Calculated properties

Within DFT-PBE, neutral O at an interstitial site in Co2NiSi6 (space group #12) (supercell size: 36 atoms) is found to have an average DOS within approximately ±0.4 eV of the Fermi level of 0.212 states/eV per atom. A neutral missing Si atom (site 1 of 6) in Si2CGe (space group #8) (supercell size: 36 atoms) was studied in PBE+D3(BJ), where its average DOS within approximately ±0.4 eV of the Fermi level equals 0.143 states/eV per atom. InGaS3 (space group #155) was studied in PET-MAD-S 1.6 (machine-learned potential), where its atomic volume equals 20.2 Å³ per atom. Mo-site Fe in 3R-molybdenum(IV) telluride (14.3% Fe-doped) was studied in TASK, where its calculated width of the largest electronic gap close to E_F equals 0.350 eV and its calculated occupied-unoccupied gap equals 0.350 eV. Experiment gives undoped MoTe2 (2H, P63/mmc) a band gap of 0.88 eV (300 K, infrared measurement at ambient conditions). Within DFT-PBE, Cs2AgGaF6 (space group #225) is found to have a lattice parameter a of 8.971 Å, a density ρ of 5.127 g cm⁻³, an average nearest-neighbor distance of 2.255 Å and a shortest interatomic distance d_min of 1.950 Å. Within MACE-MPA-0 (machine-learned potential), Ni-site Au in rhombohedral trinickel carbide (1/24 substitution) is found to have a substitution energy E_sub of 1.60 eV. Within DFT (LDA), the (100) surface of Ta2W (space group Fmmm) (4.8 Å film) (remark: doubtful: it includes the strain energy of another functional's geometry) is found to have an E_surf of 3.60 J/m2. ordered Hf2Zr0.5Ti0.5N2 (space group #6) was studied in DFT-PBE, where its calculated band gap equals 0.00 eV.